Relaxed structures from a DFT study of vanadium (V, which isn't a vacancy) on Ge's site in GeSe2 (I-42d)

They can include metastable forms and reference structures, such as a clean host or a free molecule. Learned potentials proposed many of the starting structures, and made any amorphous part.

A periodic cell (Ge15Se32V, charge -5), relaxed in r2SCAN+rVV10 with forces of up to 0.11 eV/Å left:
48
Lattice="-11.5864 0 0 0 -11.5864 0 -5.7932 -5.7932 9.6418" pbc="T T T"
Ge -11.496 -5.59 0.235
V -11.447 -0.392 0.53
Se -10.262 -9.667 0.638
Se -4.34 -10.241 1.113
Se -7.184 -7.317 1.141
Se -1.712 -1.711 1.088
Se -4.298 -4.389 1.178
Se -7.192 -1.554 1.196
Se -1.408 -7.057 1.355
Se -10.307 -4.226 1.677
Ge -11.47 -8.638 2.306
Ge -5.731 -8.771 2.351
Ge -5.746 -2.962 2.449
Se -10.362 -12.207 2.542
Ge -11.909 -2.645 2.848
Se -12.937 -10.221 3.359
Se -7.256 -10.178 3.518
Se -4.273 -7.302 3.516
Se -4.352 -13.056 3.62
Se -10.054 -7.25 3.673
Se -7.083 -4.343 3.747
Se -13.551 -4.599 3.908
Ge -8.741 -14.279 4.663
Ge -14.286 -8.757 4.66
Ge -8.612 -8.716 4.821
Ge -3.159 -14.592 5.045
Se -4.261 -10.107 5.871
Se -12.8 -7.589 5.931
Se -13.114 -13.022 5.977
Se -9.96 -10.265 6.027
Se -9.938 -4.378 6.043
Se -7.173 -7.334 6.077
Se -7.088 -13.194 6.241
Se -4.598 -15.521 6.594
Ge -14.694 -6.026 7.02
Ge -14.442 -11.474 7.19
Ge -8.462 -11.651 7.268
Ge -8.586 -5.79 7.34
Se -10.177 -7.317 8.329
Se -13.137 -16.146 8.353
Se -10.072 -12.993 8.428
Se -12.908 -10.093 8.381
Se -7.186 -10.093 8.517
Se -15.813 -12.792 8.582
Se -7.086 -16.24 8.732
Se -16.002 -7.376 8.693
Ge -11.631 -5.882 9.529
Ge -11.557 -11.591 9.628

A periodic cell (Ge15Se32V, charge -4, net moment 1 μB), relaxed in r2SCAN+rVV10:
48
Lattice="-11.5864 0 0 0 -11.5864 0 -5.7932 -5.7932 9.6418" pbc="T T T"
Ge -5.763 -0.122 0
Ge -11.482 -5.643 0.157
V -11.465 -11.892 0.56
Se -10.21 -9.613 0.727
Se -1.692 -1.763 1.03
Se -7.21 -7.298 1.089
Se -4.321 -4.378 1.135
Se -4.324 -10.226 1.204
Se -1.411 -7.059 1.316
Se -7.177 -1.545 1.272
Se -10.246 -4.24 1.533
Ge -5.784 -8.734 2.348
Ge -11.481 -8.579 2.344
Ge -5.75 -3.025 2.481
Se -10.431 -12.194 2.627
Ge -11.864 -2.695 2.722
Se -7.315 -10.138 3.504
Se -4.318 -7.233 3.475
Se -12.912 -10.099 3.551
Se -4.348 -13.147 3.696
Se -13.423 -4.625 3.717
Se -10.157 -7.2 3.785
Se -7.089 -4.419 3.76
Ge -8.761 -14.33 4.612
Ge -2.835 -8.652 4.7
Ge -8.656 -8.688 4.841
Ge -3.006 -3.09 4.946
Se -4.309 -10.115 5.85
Se -13.067 -13.095 5.975
Se -9.98 -10.281 6.017
Se -9.969 -4.392 6.027
Se -13.085 -7.27 6.06
Se -7.207 -7.337 6.117
Se -7.12 -13.197 6.158
Se -4.444 -4.282 6.415
Ge -14.457 -11.521 7.126
Ge -8.482 -11.684 7.249
Ge -14.58 -5.916 7.372
Ge -8.594 -5.761 7.35
Se -12.944 -10.115 8.317
Se -10.184 -7.307 8.333
Se -10.087 -13.049 8.405
Se -13.013 -16.057 8.469
Se -15.812 -12.88 8.495
Se -7.184 -10.131 8.482
Se -7.094 -16.195 8.702
Se -15.875 -7.347 8.665
Ge -11.554 -11.596 9.567

A periodic cell (Ge15Se32V, charge -4, net moment 3 μB), relaxed in r2SCAN+rVV10:
48
Lattice="-11.5864 0 0 0 -11.5864 0 -5.7932 -5.7932 9.6418" pbc="T T T"
Ge -11.54 -5.772 0.046
Ge -5.777 -5.847 0.04
Ge -5.719 -0.053 0.074
V -11.532 -0.275 0.437
Se -10.191 -9.73 0.844
Se -1.81 -1.862 0.754
Se -4.278 -4.354 1.125
Se -7.196 -7.304 1.204
Se -4.328 -10.216 1.307
Se -1.441 -7.107 1.294
Se -7.161 -1.508 1.315
Se -10.254 -4.292 1.363
Ge -11.93 -2.783 2.274
Ge -11.516 -8.623 2.364
Ge -5.707 -3.002 2.47
Ge -5.789 -8.736 2.63
Se -10.718 -12.411 2.71
Se -7.56 -10.313 3.503
Se -4.113 -7.034 3.539
Se -12.965 -10.059 3.627
Se -4.264 -13.098 3.653
Se -10.189 -7.252 3.784
Se -7.001 -4.421 3.764
Se -12.948 -4.312 3.85
Ge -8.771 -2.815 4.528
Ge -8.737 -8.809 4.84
Ge -14.39 -8.517 4.762
Ge -14.482 -14.514 4.959
Se -4.275 -10.022 5.924
Se -9.976 -4.428 5.973
Se -7.202 -13.26 6.101
Se -13.038 -12.982 6.086
Se -10.113 -10.276 6.125
Se -7.262 -7.404 6.063
Se -12.951 -7.181 6.08
Se -4.309 -4.295 6.27
Ge -8.577 -11.757 7.194
Ge -14.471 -11.45 7.218
Ge -8.624 -5.805 7.29
Ge -14.446 -5.844 7.372
Se -10.238 -7.281 8.324
Se -7.192 -10.231 8.371
Se -10.106 -13.072 8.477
Se -15.804 -12.941 8.473
Se -12.972 -10.11 8.482
Se -7.134 -16.188 8.607
Se -13.004 -15.979 8.576
Se -15.851 -7.251 8.577

A periodic cell (Ge15Se32V, charge -5), relaxed in r2SCAN+rVV10 with forces of up to 0.15 eV/Å left:
48
Lattice="-11.5864 0 0 0 -11.5864 0 -5.7932 -5.7932 9.6418" pbc="T T T"
Ge -0.071 -5.867 0.065
Ge -5.665 -5.627 0.091
Se -1.245 -1.34 0.838
Se -4.421 -9.91 0.911
Se -10.176 -10.084 1.099
Se -7.19 -7.129 1.131
Se -1.448 -7.279 1.281
Se -10.269 -4.455 1.326
Se -7.069 -1.351 1.346
Se -4.298 -4.286 1.421
Ge -5.868 -8.7 2.333
Ge -11.747 -2.811 2.342
Ge -11.609 -8.69 2.821
Ge -5.612 -2.672 2.798
Se -13.476 -10.645 3.226
Se -3.833 -12.525 3.359
Se -9.756 -7.015 3.427
Se -10.152 -13.018 3.531
Se -7.388 -4.347 3.526
Se -7.264 -10.104 3.643
Se -4.339 -7.427 3.601
Se -13.131 -3.998 3.797
Ge -2.854 -9.036 4.625
Ge -8.613 -8.506 4.795
Ge -8.803 -2.943 4.757
Ge -3.132 -14.16 5.101
Se -12.784 -7.577 5.297
Se -7.299 -13.078 5.947
Se -10.09 -10.024 5.952
Se -10.231 -4.314 6.048
Se -7.177 -7.16 6.136
Se -12.941 -12.77 6.159
Se -4.301 -9.993 6.247
Ge -8.649 -11.504 7.133
Se -4.909 -4.876 7.1
Ge -14.511 -6.284 7.22
Ge -8.738 -5.732 7.273
Ge -14.396 -11.451 7.381
Se -13.103 -16.121 8.248
Se -10.247 -7.273 8.307
Se -10.074 -12.874 8.408
Se -7.175 -10.142 8.39
Se -15.886 -12.971 8.47
Se -7.588 -15.967 8.733
Se -13.027 -9.983 8.674
Se -15.607 -7.525 9.009
V -17.006 -5.71 9.287
Ge -11.61 -5.77 9.553

A periodic cell (Ge15Se32V, charge -4, net moment 3 μB), relaxed in r2SCAN+rVV10 with forces of up to 0.13 eV/Å left:
48
Lattice="-11.5864 0 0 0 -11.5864 0 -5.7932 -5.7932 9.6418" pbc="T T T"
Ge -5.78 -5.709 0.102
Se -10.104 -10.071 1.005
Se -1.341 -1.311 1.024
Se -4.375 -10.016 1.088
Se -1.39 -7.251 1.152
Se -7.28 -7.19 1.221
Se -10.227 -4.435 1.31
Se -4.28 -4.329 1.325
Se -7.069 -1.407 1.29
Ge -11.458 -8.75 2.282
Ge -11.772 -2.813 2.325
Ge -5.897 -8.738 2.394
Ge -5.586 -2.743 2.566
Se -10.09 -13.026 3.42
Se -13.056 -10.148 3.413
Se -4.358 -7.313 3.514
Se -7.149 -4.214 3.626
Se -7.299 -10.12 3.707
Se -10.188 -7.285 3.687
Se -4.186 -12.952 3.786
Se -13.042 -4.117 3.788
Ge -8.748 -14.434 4.747
Ge -2.822 -8.704 4.694
Ge -8.704 -8.634 4.955
Ge -14.488 -14.45 5.383
Se -13.05 -7.137 5.781
Se -10.188 -4.372 5.834
Se -7.314 -13.04 6.037
Se -12.84 -12.643 5.987
Se -10.204 -10.192 6.035
Se -4.251 -10.045 6.019
Se -7.175 -7.101 6.053
Se -4.908 -4.954 6.739
Ge -8.7 -5.64 7.218
Ge -8.729 -11.574 7.255
Ge -14.346 -11.426 7.264
Ge -14.604 -6.171 7.371
Se -13.078 -16.088 8.29
Se -15.856 -12.953 8.328
Se -10.191 -7.214 8.258
Se -7.221 -10.123 8.391
Se -10.091 -12.975 8.595
Se -7.632 -15.835 8.681
Se -13.072 -9.999 8.69
Se -15.497 -7.625 8.902
V -5.619 -5.771 9.107
Ge -5.77 -11.586 9.601
Ge -11.546 -5.777 9.56

A periodic cell (Ge15Se32V, charge -4, net moment 3 μB), relaxed in HSE06:
48
Lattice="-11.5864 0 0 0 -11.5864 0 -5.7932 -5.7932 9.6418" pbc="T T T"
Ge -11.547 -5.763 0.04
Ge -5.777 -5.846 0.029
Ge -5.725 -0.059 0.079
V -11.542 -0.275 0.425
Se -1.811 -1.875 0.726
Se -10.194 -9.739 0.847
Se -4.307 -4.353 1.128
Se -7.175 -7.302 1.199
Se -4.348 -10.219 1.305
Se -1.414 -7.119 1.287
Se -7.148 -1.518 1.317
Se -10.271 -4.291 1.356
Ge -11.934 -2.779 2.244
Ge -11.51 -8.633 2.361
Ge -5.71 -3.004 2.481
Ge -5.788 -8.736 2.636
Se -10.746 -12.416 2.702
Se -7.563 -10.291 3.518
Se -4.085 -7.051 3.544
Se -4.255 -13.115 3.647
Se -12.961 -10.037 3.633
Se -10.205 -7.267 3.787
Se -6.991 -4.407 3.792
Se -12.924 -4.27 3.842
Ge -8.779 -2.828 4.544
Ge -8.748 -8.801 4.848
Ge -14.372 -8.514 4.781
Ge -14.475 -14.511 4.957
Se -4.251 -10.02 5.93
Se -9.966 -4.465 5.976
Se -7.218 -13.259 6.109
Se -13.052 -12.978 6.084
Se -10.109 -10.274 6.12
Se -7.279 -7.414 6.081
Se -12.961 -7.155 6.096
Se -4.292 -4.302 6.257
Ge -8.584 -11.75 7.189
Ge -14.462 -11.449 7.22
Ge -8.621 -5.818 7.304
Ge -14.453 -5.835 7.381
Se -10.242 -7.268 8.334
Se -7.195 -10.243 8.36
Se -10.105 -13.059 8.474
Se -15.821 -12.914 8.46
Se -12.966 -10.117 8.475
Se -7.132 -16.184 8.595
Se -12.999 -15.993 8.576
Se -15.839 -7.258 8.566

A periodic cell (Ge15Se32V, charge -5), relaxed in HSE06:
48
Lattice="-11.5864 0 0 0 -11.5864 0 -5.7932 -5.7932 9.6418" pbc="T T T"
Ge -0.059 -5.876 0.067
Ge -5.687 -5.635 0.081
Se -1.204 -1.327 0.838
Se -4.444 -9.926 0.923
Se -10.207 -10.073 1.114
Se -7.19 -7.145 1.115
Se -1.426 -7.283 1.28
Se -10.289 -4.448 1.333
Se -7.065 -1.373 1.338
Se -4.33 -4.307 1.426
Ge -5.868 -8.689 2.329
Ge -11.731 -2.789 2.341
Ge -11.617 -8.692 2.841
Ge -5.607 -2.668 2.779
Se -13.52 -10.657 3.23
Se -3.855 -12.515 3.346
Se -9.751 -7.023 3.432
Se -10.115 -13.034 3.516
Se -7.341 -4.32 3.546
Se -7.257 -10.077 3.64
Se -4.334 -7.44 3.583
Se -13.11 -3.993 3.777
Ge -2.874 -9.043 4.619
Ge -8.607 -8.495 4.797
Ge -8.79 -2.946 4.761
Ge -3.131 -14.169 5.058
Se -12.852 -7.547 5.311
Se -7.321 -13.068 5.953
Se -10.066 -10.013 5.951
Se -10.203 -4.322 6.045
Se -12.98 -12.778 6.15
Se -4.301 -9.988 6.25
Se -7.192 -7.169 6.155
Ge -8.647 -11.497 7.14
Se -4.878 -4.888 7.114
Ge -14.513 -6.293 7.244
Ge -8.73 -5.733 7.286
Ge -14.413 -11.451 7.372
Se -13.109 -16.151 8.25
Se -10.245 -7.25 8.317
Se -10.09 -12.855 8.397
Se -7.164 -10.162 8.398
Se -15.874 -12.967 8.472
Se -7.549 -15.975 8.716
Se -13.038 -10.002 8.66
Se -15.597 -7.501 9.021
V -16.988 -5.692 9.287
Ge -11.617 -5.778 9.559

A periodic cell (Ge15Se32V, charge -5, net moment 2 μB), relaxed in HSE06:
48
Lattice="-11.5864 0 0 0 -11.5864 0 -5.7932 -5.7932 9.6418" pbc="T T T"
Ge -0.074 -5.848 0.043
Ge -5.694 -5.664 0.079
Se -4.461 -9.904 0.902
Se -1.199 -1.335 0.894
Se -10.181 -9.975 1.056
Se -7.227 -7.164 1.107
Se -1.431 -7.247 1.289
Se -10.283 -4.474 1.338
Se -4.322 -4.372 1.43
Se -6.992 -1.417 1.398
Ge -5.896 -8.69 2.319
Ge -11.706 -2.793 2.332
Ge -11.584 -8.79 2.607
Ge -5.525 -2.718 2.891
Se -13.5 -10.57 3.314
Se -3.767 -12.343 3.37
Se -10.105 -13.034 3.502
Se -9.93 -7.106 3.499
Se -7.408 -4.345 3.496
Se -7.271 -10.069 3.649
Se -4.365 -7.403 3.561
Se -13.125 -3.939 3.77
Ge -2.974 -8.975 4.686
Ge -8.77 -2.944 4.74
Ge -8.66 -8.521 4.819
Ge -3.136 -14.058 5.021
Se -13.104 -7.399 5.666
Se -7.299 -13.053 5.923
Se -10.086 -10.07 5.95
Se -10.199 -4.306 6.029
Se -7.216 -7.16 6.115
Se -12.954 -12.752 6.193
Se -4.375 -10.048 6.234
Se -4.772 -5.005 6.862
Ge -8.653 -11.531 7.148
Ge -14.508 -6.32 7.336
Ge -8.693 -5.668 7.277
Ge -14.418 -11.435 7.382
Se -13.027 -16.245 8.187
Se -10.085 -12.898 8.4
Se -7.209 -10.144 8.393
Se -10.116 -7.237 8.364
Se -15.9 -12.954 8.453
Se -7.495 -15.896 8.682
Se -13.057 -10.008 8.707
Se -15.452 -7.624 8.966
V -17.006 -5.718 9.177
Ge -11.568 -5.851 9.604

A periodic cell (Ge15Se32V, charge -4, net moment 1 μB), relaxed in HSE06:
48
Lattice="-11.5864 0 0 0 -11.5864 0 -5.7932 -5.7932 9.6418" pbc="T T T"
Ge -5.779 -0.12 0.019
Ge -11.488 -5.659 0.137
V -11.485 -11.861 0.513
Se -10.16 -9.632 0.782
Se -1.705 -1.812 0.971
Se -7.182 -7.287 1.095
Se -4.34 -4.365 1.137
Se -4.356 -10.227 1.221
Se -1.378 -7.084 1.316
Se -7.174 -1.539 1.297
Se -10.272 -4.234 1.499
Ge -5.779 -8.717 2.36
Ge -11.464 -8.602 2.351
Ge -5.758 -3.023 2.493
Ge -11.874 -2.681 2.64
Se -10.511 -12.204 2.658
Se -7.283 -10.103 3.538
Se -4.318 -7.246 3.501
Se -12.907 -10.097 3.561
Se -4.338 -13.163 3.695
Se -13.331 -4.567 3.743
Se -10.16 -7.214 3.784
Se -7.086 -4.408 3.774
Ge -8.793 -2.762 4.592
Ge -2.827 -8.662 4.7
Ge -8.657 -8.675 4.851
Ge -2.987 -3.076 4.944
Se -4.272 -10.129 5.864
Se -13.088 -13.091 6.001
Se -9.968 -10.269 6.013
Se -13.096 -7.245 6.031
Se -9.966 -4.421 6.019
Se -7.163 -13.209 6.126
Se -7.245 -7.338 6.155
Se -4.409 -4.298 6.38
Ge -8.486 -11.685 7.227
Ge -14.451 -11.531 7.152
Ge -14.56 -5.91 7.358
Ge -8.616 -5.758 7.368
Se -12.949 -10.135 8.341
Se -10.082 -13.029 8.397
Se -10.193 -7.292 8.368
Se -13.018 -16.067 8.481
Se -15.818 -12.883 8.493
Se -7.199 -10.161 8.479
Se -15.85 -7.329 8.618
Se -7.114 -16.172 8.672
Ge -11.541 -11.596 9.569

A periodic cell (Ge15Se32V, charge -4, net moment 3 μB), relaxed in DD-RSH-CAM:
48
Lattice="-11.5864 0 0 0 -11.5864 0 -5.7932 -5.7932 9.6418" pbc="T T T"
Ge -5.776 -5.851 0.034
Ge -11.546 -5.766 0.028
Ge -5.731 -0.06 0.085
V -11.576 -0.262 0.431
Se -1.817 -1.897 0.745
Se -10.197 -9.735 0.864
Se -4.311 -4.357 1.13
Se -7.172 -7.307 1.201
Se -4.367 -10.216 1.316
Se -1.411 -7.115 1.279
Se -10.282 -4.287 1.346
Se -7.142 -1.523 1.326
Ge -11.927 -2.776 2.262
Ge -11.51 -8.62 2.365
Ge -5.708 -3.009 2.489
Ge -5.791 -8.73 2.65
Se -10.732 -12.431 2.713
Se -7.562 -10.289 3.515
Se -4.075 -7.046 3.532
Se -12.951 -10.036 3.63
Se -4.261 -13.111 3.652
Se -10.201 -7.259 3.787
Se -6.985 -4.417 3.79
Se -12.92 -4.275 3.842
Ge -8.778 -2.84 4.527
Ge -8.752 -8.804 4.84
Ge -14.363 -8.506 4.767
Ge -14.471 -14.506 4.947
Se -4.228 -10.017 5.919
Se -9.963 -4.465 5.964
Se -7.241 -13.262 6.101
Se -13.059 -12.978 6.086
Se -10.1 -10.274 6.122
Se -7.298 -7.419 6.082
Se -12.96 -7.151 6.088
Se -4.273 -4.298 6.255
Ge -8.586 -11.753 7.194
Ge -14.459 -11.446 7.222
Ge -8.636 -5.819 7.297
Ge -14.447 -5.836 7.379
Se -7.198 -10.244 8.359
Se -10.232 -7.272 8.358
Se -10.104 -13.059 8.478
Se -15.813 -12.912 8.456
Se -12.966 -10.124 8.485
Se -7.147 -16.176 8.56
Se -13.005 -15.994 8.585
Se -15.824 -7.246 8.56

A periodic cell (Ge15Se32V, charge -5), relaxed in DD-RSH-CAM:
48
Lattice="-11.5864 0 0 0 -11.5864 0 -5.7932 -5.7932 9.6418" pbc="T T T"
Ge -0.074 -5.846 0.036
Ge -5.692 -5.659 0.083
Se -4.45 -9.899 0.903
Se -1.186 -1.36 0.876
Se -10.187 -9.994 1.061
Se -7.21 -7.161 1.127
Se -1.429 -7.258 1.27
Se -10.287 -4.486 1.344
Se -4.318 -4.365 1.421
Se -6.987 -1.413 1.4
Ge -5.873 -8.687 2.327
Ge -11.712 -2.811 2.342
Ge -11.589 -8.783 2.593
Ge -5.522 -2.719 2.896
Se -3.748 -12.328 3.348
Se -13.471 -10.552 3.319
Se -10.12 -13.04 3.503
Se -9.948 -7.116 3.502
Se -7.42 -4.348 3.486
Se -4.351 -7.393 3.568
Se -7.253 -10.06 3.655
Se -13.141 -3.947 3.774
Ge -2.958 -8.965 4.69
Ge -8.779 -2.952 4.73
Ge -8.661 -8.525 4.811
Ge -3.153 -14.04 5.001
Se -13.099 -7.396 5.679
Se -7.313 -13.058 5.912
Se -10.079 -10.072 5.941
Se -10.201 -4.309 6.027
Se -7.231 -7.162 6.108
Se -12.961 -12.761 6.198
Se -4.358 -10.042 6.233
Se -4.777 -5.014 6.883
Ge -8.661 -11.542 7.138
Ge -8.701 -5.67 7.274
Ge -14.413 -11.435 7.385
Ge -14.501 -6.307 7.364
Se -13.029 -16.226 8.219
Se -15.902 -12.949 8.45
Se -10.095 -12.895 8.398
Se -7.207 -10.162 8.369
Se -10.121 -7.232 8.373
Se -7.484 -15.889 8.648
Se -13.06 -10.009 8.713
Se -15.474 -7.618 8.976
V -17.028 -5.728 9.189
Ge -11.564 -5.84 9.617

A periodic cell (Ge15Se32V, charge -5, net moment 2 μB), relaxed in DD-RSH-CAM:
48
Lattice="-11.5864 0 0 0 -11.5864 0 -5.7932 -5.7932 9.6418" pbc="T T T"
Ge -0.073 -5.847 0.031
Ge -5.686 -5.663 0.089
Se -4.455 -9.901 0.908
Se -1.23 -1.367 0.899
Se -10.193 -9.966 1.085
Se -7.205 -7.169 1.125
Se -1.437 -7.25 1.268
Se -10.3 -4.476 1.343
Se -4.322 -4.373 1.443
Se -6.974 -1.418 1.407
Ge -5.873 -8.686 2.336
Ge -11.73 -2.806 2.341
Ge -11.597 -8.776 2.602
Ge -5.526 -2.724 2.917
Se -13.477 -10.544 3.315
Se -3.765 -12.308 3.37
Se -10.123 -13.033 3.487
Se -9.947 -7.109 3.512
Se -7.422 -4.35 3.485
Se -4.353 -7.386 3.573
Se -7.253 -10.068 3.654
Se -13.154 -3.944 3.776
Ge -2.961 -8.964 4.688
Ge -8.792 -2.952 4.718
Ge -8.661 -8.532 4.807
Ge -3.149 -14.024 5.007
Se -13.102 -7.394 5.689
Se -7.319 -13.068 5.906
Se -10.082 -10.078 5.936
Se -10.208 -4.309 6.023
Se -7.237 -7.162 6.108
Se -12.946 -12.748 6.193
Se -4.349 -10.037 6.242
Se -4.741 -5.007 6.831
Ge -8.66 -11.545 7.135
Ge -14.489 -6.308 7.344
Ge -8.714 -5.678 7.269
Ge -14.4 -11.434 7.386
Se -13.021 -16.23 8.209
Se -15.896 -12.946 8.444
Se -10.088 -12.898 8.403
Se -7.208 -10.16 8.366
Se -10.122 -7.245 8.372
Se -7.504 -15.902 8.652
Se -13.048 -10.011 8.719
Se -15.414 -7.635 8.967
V -17.013 -5.743 9.161
Ge -11.56 -5.846 9.615

A periodic cell (Ge15Se32V, charge -4, net moment 1 μB), relaxed in DD-RSH-CAM:
48
Lattice="-11.5864 0 0 0 -11.5864 0 -5.7932 -5.7932 9.6418" pbc="T T T"
Ge -5.783 -0.121 0.035
Ge -11.492 -5.663 0.128
V -11.524 -11.84 0.49
Se -10.14 -9.645 0.79
Se -1.713 -1.842 0.97
Se -7.181 -7.289 1.099
Se -4.33 -4.365 1.135
Se -4.361 -10.226 1.229
Se -1.369 -7.098 1.308
Se -7.184 -1.538 1.309
Se -10.261 -4.256 1.494
Ge -11.452 -8.606 2.341
Ge -5.778 -8.714 2.366
Ge -5.752 -3.024 2.485
Ge -11.844 -2.678 2.622
Se -10.523 -12.195 2.68
Se -4.313 -7.245 3.5
Se -12.894 -10.082 3.569
Se -7.279 -10.086 3.56
Se -4.344 -13.167 3.703
Se -13.297 -4.538 3.744
Se -10.16 -7.225 3.784
Se -7.073 -4.404 3.773
Ge -8.815 -2.786 4.576
Ge -14.408 -8.654 4.705
Ge -8.665 -8.677 4.869
Ge -2.979 -3.069 4.943
Se -4.259 -10.127 5.868
Se -13.086 -13.088 5.999
Se -9.977 -10.265 6.031
Se -13.084 -7.239 6.032
Se -9.983 -4.434 6.018
Se -7.182 -13.216 6.097
Se -7.246 -7.334 6.162
Se -4.395 -4.305 6.368
Ge -8.492 -11.698 7.217
Ge -14.446 -11.53 7.155
Ge -14.55 -5.91 7.354
Ge -8.633 -5.763 7.365
Se -10.086 -13.023 8.409
Se -12.954 -10.138 8.357
Se -10.196 -7.289 8.386
Se -13.01 -16.072 8.481
Se -15.818 -12.878 8.486
Se -7.209 -10.173 8.467
Se -7.15 -16.135 8.649
Se -15.85 -7.326 8.595
Ge -11.542 -11.594 9.581
